Calculated properties

Mo3GeSi2 (P4/mmm) by r2SCAN meta-GGA → resistivity times mean free path, ρλ (along c) 6.752 10⁻¹⁶ Ω m²
tetragonal Ge1 Si2 (I-4m2, No. 119), -1.2% strain applied along the [001] axis by DFT-LDA → energy relative to the unstrained cell 1.059 meV/atom, uniaxial stress, positive in tension -1.342 GPa
AuGaSe2O8 (C2/m) by r2SCAN meta-GGA → lowest optical phonon at the zone centre (negative if imaginary) -76.91 cm⁻¹, mean electronic relative permittivity 3.249, long-wavelength refractive index (mean over directions) 1.802
rhombohedral gadolinium rubidium sulfide GdRbS2 (R-3m, No. 166) by r2SCAN meta-GGA → volume 28 Å³/atom; vs experiment: volume = 27.92 Å³/atom (293 K, diffraction)
KLiCu2Br4 (I222) by DFT (PBEsol) → lowest optical phonon at the zone centre (negative if imaginary) 28.67 cm⁻¹
PbP2O6 (C2/m) by HSE06 hybrid DFT (remark: without LO-TO splitting) → highest zone-center phonon frequency 1271 cm-1
MgBe2Se3 (Cc) by optB86b-vdW → formation energy -0.9 eV/atom
tetragonal intermetallic RuIn3 (P4_2/mnm, No. 136), ε_biax = +2% in the (110) plane, all other strains zero by HSE03 → calculated band gap 0.5 eV